r²SCAN gives Cd2Co3O8 (C2/m) a net magnetic moment of 0.0 μB/atom. r²SCAN gives Cs1 F8 I1 (I4mm) a density of 3.97 g/cm³ and a cohesive energy of 2.69 eV/atom. r²SCAN gives wurtz-kesterite Ag₂ZnSiS₄ a net magnetic moment of 0.0 μB/atom. r²SCAN+U predicts that Na23Tb3Mn10O36 (P1) has a volume of 11 Å³/atom. GGA-PBE predicts that hexagonal zirconium(II) oxide (P6̄2m) has a net magnetic moment of 0.0 μB/atom. r²SCAN+U gives Cl4 Mn1 Rb1 (R3̄) a largest atomic moment of 3.78 μB and a magnetisation of 0.28 T. r²SCAN+rVV10 with independent particles and HSE06's gap, where absorption reaches 1 per μm predicts that Li1 Mo1 O6 Ta1 (P2₁2₁2) (gap: HSE06, wavelength: 589, thickness: 500) has a photon energy at which absorption reaches 1 per μm of 4.91 eV. r²SCAN gives gadolinium oxytelluride (I4/mmm) a density of 7.95 g/cm³, an energy above competing phases of -147 meV/atom and a cohesive energy of 6.39 eV/atom. an optimally tuned hybrid (PBE-based) gives I6 In1 Rh1 (R3̄) a tuned share of exact exchange at short range of 32.9 % and a spread of the Wannier function that it's tuned on of 2.38 Å². HSE gives Ag1 Cl1 Hg1 S1 (Pmma) a calculated band gap of 2.7 eV. r²SCAN+U predicts that NiCoPt2O6 (R3) has a bulk modulus of 197 GPa. r²SCAN+U+rVV10 predicts that I6 Li1 Mn1 Ti1 (P312) has a calculated least direct gap of 1.33 eV. r²SCAN predicts that Hf2 O7 Sc2 (Cc) has a density of 7.22 g/cm³, an energy above competing phases of 55 meV/atom and a cohesive energy of 7.47 eV/atom. HSE predicts that Cs3 Sb4 Sn1 Ta1 (P2₁) has a calculated least direct gap of 1.08 eV. r²SCAN+rVV10 predicts that RbAlMoI7 (Cmc21) has a density of 4.61 g/cm³, an energy above competing phases of 18 meV/atom and a cohesive energy of 2.89 eV/atom. r²SCAN gives Ca3 Lu1 Si6 (Amm2) a net magnetic moment of 0.0 μB/atom. r²SCAN+rVV10 gives Ag1 Cl6 Cs2 Mo1 (Fm3̄m) a largest atomic moment of 2.06 μB, a magnetisation of 0.00 T and a lead of parallel spins over the best other order of -4 meV per magnetic atom. GGA-PBE predicts that Ta5ZnB2 (I4/mcm) has a formation energy of -0.4 eV/atom. r²SCAN+U+rVV10 gives F6 Ge1 Mn1 (Fm3̄m) a volume of 15 Å³/atom. r²SCAN gives Cr3 Li3 S8 V2 (P3̄m1) a formation energy of -1.3 eV/atom. r²SCAN+rVV10 gives Au2 P2 Se6 Tl2 (C2/m) a density of 7.11 g/cm³, an energy above competing phases of -9 meV/atom and a cohesive energy of 3.22 eV/atom. r²SCAN+rVV10 predicts that Cs2KCuF6 (Fm-3m) has a formation energy of -2.7 eV/atom. r²SCAN gives A15 Nb₃Ir a volume of 17 Å³/atom. In the lab, it shows a volume of 16.89 Å³/atom (diffraction). r²SCAN+U+rVV10 predicts that bismuth manganese trioxide (R3m) has a density of 8.23 g/cm³, an energy above competing phases of 36 meV/atom and a states at Fermi level of 0.12 per eV per atom. When BiMnO3 (perovskite) is measured, the density is 8.43 g/cm³ (from unit-cell volume). r²SCAN+rVV10 gives KAu2SbP2 (C2/c) a volume of 24 Å³/atom. r²SCAN+rVV10 predicts that Ca4 Cr1 Se5 (C2/m) has a formation energy of -2.0 eV/atom. PBEsol, harmonic gives Be2 F8 Li1 Y1 (I4̄m2) a lowest optical phonon at Γ (negative if imaginary) by PBEsol of 70 cm⁻¹, a highest phonon at Γ without the LO shift by PBEsol of 845 cm⁻¹, a lowest phonon among the waves that double the cell (negative if imaginary) by PBEsol of 44 cm⁻¹, a most imaginary phonon (negative, or 0 if there is none) by PBEsol of 0 cm⁻¹, a top of the phonon spectrum by PBEsol of 962 cm⁻¹ and a mean phonon frequency by PBEsol of 346 cm⁻¹. GGA-PBEsol predicts that Au1 In1 Te2 (Ibam) has a density of 7.77 g/cm³. r²SCAN gives B8 Y1 (R3̄m) a density of 3.97 g/cm³, an energy above competing phases of 292 meV/atom, a cohesive energy of 6.04 eV/atom and a states at Fermi level of 0.17 per eV per atom. DD-r²SCANH with spin-orbit coupling predicts that BaSb2O6 (P-31m) has an excess of the least direct gap over the band gap by DD-r2SCANH of 0.07 eV. r²SCAN+rVV10 gives BaCu2S2 (I4/mmm) a density of 5.81 g/cm³, an energy above competing phases of 8 meV/atom and a cohesive energy of 4.46 eV/atom. HSE gives Mn1 O4 Ra2 (Fmm2) a narrowing of the HSE06 gap on aligning the spins of 1.09 eV and a HSE06 gap with parallel spins of 1.07 eV.